Formula, Symmetry, Case, observed, Theory, Result
MgCdSn2P4, I-4, -, -, r²SCAN+rVV10, magnetization M 0.00 μB/atom
NaN, No. 71, -, -, r²SCAN, theoretical density 2.12 g/cm^3; energy relative to competing phases 19 meV/atom; cohesive energy 3.02 eV per atom
PbLa3BiO4(SO4)S2, No. 9, -, -, r²SCAN, theoretical density 6.00 g/cm^3; cohesive energy 5.44 eV per atom
Y2Mg2Zn, No. 139, -, -, r²SCAN, mean atomic volume 24.7 Å³ per atom
LaIr2B2, I4/mmm, -, -, anisotropic Eliashberg theory in PBEsol, superconducting critical temperature Tc (anisotropic Migdal–Eliashberg) 0.0 K
Zn2TiON2, No. 36, -, -, HSE, computed band gap 3.37 eV
yellow-phase CsSnI3, No. 62, -, "volume 43.59 Å³/atom (300 K, diffraction)", r²SCAN+rVV10, mean atomic volume 43.3 Å³ per atom
RuAsSe, No. 14, -, -, "an independent-particle absorption spectrum (r²SCAN+rVV10, shifted to HSE06's gap)", theoretical maximum solar cell efficiency for a film 100 nm thick 18.5 %; refractive-index anisotropy at 589 nm 0.691; n(589 nm) 4.74; computed blueshift of the optical absorption onset from the electronic band gap 0.43 eV
Hg2NI, Fd-3m, -, -, r²SCAN+rVV10, electron effective mass 0.22 mₑ
RbAu3, No. 191, element: Au, -, "r²SCAN, with a core hole", average Au 4f7/2 core-electron binding energy (CEBE) in the core-hole approach 83.88 eV; span of 4f7/2 XPS binding energies over all gold sites 0.00 eV
Ra2SmTaO6, Fm-3m, -, -, r²SCAN, static dielectric constant ε0 42.5
Th3C5, No. 5, -, -, r²SCAN+rVV10, mean atomic volume 16.4 Å³ per atom
Cs2PdI2Br4, No. 139, -, -, HSE, computed min. direct gap 1.44 eV
NaBiCl4, No. 2, -, -, r²SCAN+rVV10, computed band gap 3.92 eV
ordered BiI0.5Br0.5, No. 12, -, "BiI0.5Br0.5 (alloy, C2/m): band gap 0.1 eV (77 K, laser ARPES on cleaved)", HSE, computed band gap 1.05 eV
Na4ZnPCl3, P63/mmc, -, -, "r²SCAN+rVV10 with independent particles and HSE06's gap, at long wavelengths", Δn(ω→0) in the IPA 0.281; index of refraction n(λ → ∞) at the independent-particle level 1.98